Computed values

[GGA-PBEsol] In₃GaAl₂N₆ (P3m1): orientationally averaged effective hole mass (harmonic average) = 0.521 m_e
[PET-MAD-S 1.6 (machine-learned potential)] Y₃Ti₃Al₂C₂ (P4mm), under biaxial strain of +4.5% in the (100) plane: E_strain = 43.50 meV atom⁻¹, mean in-plane stress (negative in compression) = 7.049 GPa
[GGA-PBEsol] VNbO4 (I-4m2): V/N = 12.0 Å^3/atom
[HSE] Sr₂Ge₂As₃Cl₃ (Cm): theoretical minimum direct band gap = 0.420 eV
[HSE06@PBE] CdZnSn₄O₁₀ (Amm2), under biaxial strain of -1% in the (010) plane: theoretical band gap Eg = 2.39 eV
[LDA (VWN)] WMoS₂Se₂ (P-6m2): average electron effective mass = 0.49 m_e
[r²SCAN] ordered Mg₀.₂₅Zn₀.₇₅O (Cm): theoretical density = 4.981 g cm⁻³, average nearest-neighbor distance ⟨dNN⟩ = 1.967 Å, a-axis lattice constant = 10.39 Å, b = 6.493 Å, length of lattice vector c = 5.621 Å, angle between the a and c axes of the conventional cell = 90.08 °
[GFN1-xTB (tight binding)] C, 2D form, biaxial in-plane strain ε = +0.8%: theoretical band gap Eg = 0.00 eV
[GGA-PBEsol] CdSeMoO₆, 2D form, biaxial in-plane strain ε = +1%: CBM depth below vacuum = 5.13 eV
[CHGNet 0.3.0 (machine-learned potential)] Ti5NiBSi2 (Amm2), +1% biaxial strain in the (001) plane: V/N = 14.0 Å^3/atom
[r²SCAN] CaI₂, 2D form: CBM depth below vacuum = 2.66 eV
[GGA-PBEsol] Zr3SiO8 (Amm2), on the lattice of Zr3TiO8: orientationally averaged effective hole mass (harmonic average) = 2.652 m_e
[BLYP] ordered Ta₀.₅Nb₀.₅N (P3m1), under 10 GPa pressure: electronic density of states near the Fermi level (within about 0.4 eV) = 0.326 states/eV per atom
[PET-MAD-S 1.6 (machine-learned potential)] AuCoAs₂ (P-3m1), under biaxial strain of -1.5% in the (10-10) plane: V/N = 16.6 Å^3/atom
[GGA-PBEsol] HfSiO4 (I41md): lowest zone-center optical phonon frequency (negative if imaginary) = -100.8 cm-1, average high-frequency dielectric constant = 4.360, long-wavelength refractive index n∞ averaged over polarisation directions = 2.088, birefringence n∥ − n⊥ relative to the optic axis = 0.069 [measured: HfSiO4 (phase not stated): electronic permittivity = 3.8]
[GGA-PBE] KAgBr₂ (P-3m1): theoretical density = 4.181 g cm⁻³, average nearest-neighbor distance ⟨dNN⟩ = 3.050 Å, a-axis lattice constant = 4.359 Å, length of lattice vector c = 7.405 Å, mean bond length between the Ag site and its 6 nearest neighbours = 2.968 Å
[PBE+D3(BJ)] ZrTe2 (P-3m1): electronic density of states near the Fermi level (within about 0.2 eV) = 0.337 states/eV per atom, average vF = 5.360 10⁵ m/s, ħω_p (directional average) = 3.168 eV, in-plane Drude plasma frequency = 3.561 eV, free-carrier plasma energy in the c direction = 2.181 eV, orientation-averaged ρλ product = 28.03 10⁻¹⁶ Ω m²
[MACE-MPA-0 (machine-learned potential)] stannite Cu2ZnSiS4 (I-42m): c44 = 46.10 GPa, Hill-averaged Poisson ratio = 0.316, polycrystalline P-wave velocity = 5.573 km/s, polycrystalline transverse sound velocity = 2.888 km/s, θD^el = 364.2 K
[GGA-PBEsol] HgZnSSe (R3m), -2.4% uniaxial strain parallel to [0001] (remark: without LO-TO splitting): highest-frequency Γ mode without LO–TO splitting = 275 cm-1
[GGA-PBE] rock salt HfN (Fm-3m): c44 = 124.2 GPa, Hill-averaged Poisson ratio = 0.250, polycrystalline P-wave velocity = 5.930 km/s, polycrystalline transverse sound velocity = 3.423 km/s, θD^el = 500.3 K [measured: C44 = 150 GPa (295 K, neutron scattering), Poisson's ratio = 0.25 (cubic), Debye temperature = 291 K (NaCl type, 298 K, diffraction, X-ray Debye-Waller factors)]
[GGA-PBEsol] Zn₂PI (R3m): formation energy per atom = -0.33 eV atom⁻¹
[r2SCAN+D3(BJ)] purple plague (AuAl₂), -0.8% uniaxial strain parallel to [001]: electronic density of states near the Fermi level (within about 0.2 eV) = 0.294 states/eV per atom, average vF = 11.24 10⁵ m/s
[r²SCAN] NbWS₄, 2D form: WF = 6.06 eV
[rev-vdW-DF2] W2Mo2STe7 (Pm): theoretical band gap Eg = 0.65 eV
[GGA-PBEsol] GaBNAs (R3m): formation energy per atom = -0.32 eV atom⁻¹
[GGA-PBEsol] LiAgF₂ (R-3m): c33 = 245.3 GPa, c44 = 0.74 GPa, Hill-averaged Poisson ratio = 0.395
[PET-OMat-S (machine-learned potential)] VNb₂TaO₈ (Cmm2), under biaxial strain of -1% in the (001) plane: E_strain = 2.302 meV atom⁻¹, mean in-plane stress (negative in compression) = -3.039 GPa
[GGA-PBEsol] ZrTi₂N₃ (P-3m1), P3m1 ordering, 17% unlike pairs: V/N = 10.1 Å^3/atom
[GGA-PBE] CoPdGe₂ (P2₁), under biaxial strain of -3% in the (001) plane: electronic density of states near the Fermi level (within about 0.2 eV) = 0.512 states/eV per atom
[GGA-PBEsol] InGaAlSb₃ (P3m1): bulk modulus B = 49 GPa
[MACE-MPA-0 (machine-learned potential)] ZnSnO₃ (Pnma): formation energy per atom = -1.64 eV atom⁻¹
[GGA-PBE] Re3MoO12 (Im-3m) (remark: doubtful): electronic density of states near the Fermi level (within about 0.4 eV) = 0.200 states/eV per atom